DFT results

## Sn4PbMgSe6 (C2/m)
MACE-MPA-0 (machine-learned potential) results
mean atomic volume: 27 Å³ per atom

## LaCo2 (Fd-3m), spins alternating (001) planes
DFT-PBEsol results
mean atomic volume: 15 Å³ per atom

## trigonal BeNa₂P₂Pb (#156), -3% biaxial strain in the (0001) plane
DFT-PBEsol results
mean atomic volume: 21 Å³ per atom

## Ge4SSeTe2 (Cmmm)
PET-OMAD-S (machine-learned potential) results
mean atomic volume: 23 Å³ per atom

## trigonal Ag₃Co₂Ru (#156)
PET-OMat-S (machine-learned potential) results
mean atomic volume: 15 Å³ per atom

## Chevrel-phase Mo₃Te₄, +2% uniaxial strain along [0001]
HISS results
mean atomic volume: 26 Å³ per atom
experiment: unstrained Mo3Te4 (R-3): volume 24.94 Å³/atom (293 K, diffraction)

## tetragonal CoW₈ (#139)
DFT-PBEsol results
mean atomic volume: 15 Å³ per atom

## tetragonal CuNb₈ (#139)
SevenNet-0 (machine-learned potential) results
mean atomic volume: 18 Å³ per atom

## tetragonal NiTa₅ (#123)
DFT-r2SCAN results
mean atomic volume: 17 Å³ per atom

## tetragonal As₃Ga₂In₄P₃ (#115)
PET-MAD-S 1.6 (machine-learned potential) results
mean atomic volume: 25 Å³ per atom

## orthorhombic HfInSn (#63)
DFT-r2SCAN results
mean atomic volume: 22 Å³ per atom

## InGaS3 (P61), at 1.5 GPa
PET-OMAD-S (machine-learned potential) results
mean atomic volume: 22 Å³ per atom

## triclinic C₆H₁₂N₂O₈ (#2), at 2 GPa
r2SCAN+D3(BJ)-ATM results
mean atomic volume: 8 Å³ per atom
experiment: C6H12N2O8 (P-1) at ambient pressure: volume 8.99 Å³/atom (120 K, diffraction)

## hexagonal SeTe (#194)
PET-OMAD-S (machine-learned potential) results
mean atomic volume: 25 Å³ per atom

## trigonal Bi₂CN₂O₂ (#164), -2.4% biaxial strain in the (10-10) plane
PET-OMat-S (machine-learned potential) results
mean atomic volume: 16 Å³ per atom

## orthorhombic Co₃Ga (#63), no spin
DFT (LDA) results
mean atomic volume: 10 Å³ per atom